First-principles data

LDA gives orthorhombic InAu2Sb in Pmmm a formation energy of 0.0 eV/atom.

HSE06 gives orthorhombic CdZn5O6 in Pmm2 a computed band gap of 2.0 eV.

PET-OMat-S (machine-learned potential) gives tetragonal CaMgPb in P4/nmm (at 2 GPa) (remark: without LO-TO splitting) a highest zone-center phonon frequency of 243 cm-1.

PBEsol gives cubic Zn2Al in Fm-3m a volume of 17 Å³/atom.

revTPSS predicts that monoclinic Sr2CaSSe2 in C2/c (remark: doubtful) has a mean electron effective mass of 0.39 m_e.

PET-OMAD-S (machine-learned potential) predicts that L10 AuCu has a lowest optical phonon at the zone centre (negative if imaginary) of 145.0 cm⁻¹.

r2SCAN+D3(BJ) predicts that trigonal HfSnS2Se2 in P-3m1 (-0.5% biaxial strain in the (0001) plane) has a lattice constant a of 3.685 Å, a lattice constant c of 12.13 Å, a density of 6.044 g/cm³, a mean distance to the nearest neighbour of 2.613 Å, a shortest distance from S to its first shell of neighbours of 2.576 Å and a longest distance from S to its first shell of neighbours of 2.576 Å.

SevenNet-l3i5 (machine-learned potential) predicts that hexagonal Hf3TiC2N2 in P-6m2 has a shear modulus (Hill average) of 114.2 GPa, a Young's modulus (Hill average) of 293.0 GPa, an elastic constant C11 of 386.2 GPa, an elastic constant C12 of 143.2 GPa, an elastic constant C13 of 122.8 GPa and an elastic constant C33 of 473.4 GPa.

PET-MAD-S 1.6 (machine-learned potential) predicts that monoclinic Pb6S5Se in C2/m has a lowest optical phonon at the zone centre (negative if imaginary) of 26.67 cm⁻¹.

Experimentally, AlF3 (R-3c) has a volume of 10.92 Å³/atom (diffraction). LDA predicts that alpha-aluminum fluoride has a volume of 10 Å³/atom.

PBEsol gives tetragonal Fr2NaBiH2F4 in I4/mmm an elastic Debye temperature of 193.5 K.

r2SCAN+SOC predicts that Hf3MoN4 in I4/mmm has a computed band gap of 0.0 eV.